Sn₄Si₇C [Pm, no. 6], +2% (010) biaxial strain by HSE06 → computed energy gap 0.00 eV
SrPdBr₆ [R3̄, no. 148] by DD-PBE0 → computed energy gap 1.95 eV
BaSiF₆ (barium hexafluorosilicate) [R3̄, no. 148], fixed SrSiF₆ cell by sX-LDA → computed energy gap 10.03 eV
Na₃PTe₄ [Pmn2₁, no. 31] by M06 → computed energy gap 2.31 eV
chalcostibite copper antimony disulfide, -2.4% uniaxial deformation along [010] by r2SCAN → computed energy gap 0.93 eV [measured: CuSbS2 (Pnma): optical gap = 1.4 eV (taken as an indirect edge, at an unstated temperature, by diffuse reflectance, on a powder)]
Sr4Tl2Ge2BiAs [Pm] by mBEEF → computed energy gap 0.00 eV
ordered Cs₀.₅Na₀.₅Br [P4/nmm, no. 129], +1.5% (001) biaxial strain by PBEsol → computed energy gap 3.95 eV
SnCdTeSe [P4/mmm, no. 123] by HSE06 → computed energy gap 0.00 eV
Hf2ZrO [Cc], +1% biaxial strain in the (001) plane, other dimensions held by HSE06 → computed energy gap 0.00 eV
La₂YScO₆ [P2₁/c, no. 14] by HSEsol → computed energy gap 6.06 eV
Fr₂NiH₄ [I4/mmm, no. 139] by HSE06 → computed energy gap 2.51 eV
LaF₃ (lanthanum fluoride) [P6₃/mmc, no. 194], +2% strain along the [0001] axis, no transverse cell relaxation by HSE06 → computed energy gap 9.53 eV [measured: unstrained LaF3 (P-3c1): band gap = 9.7 eV]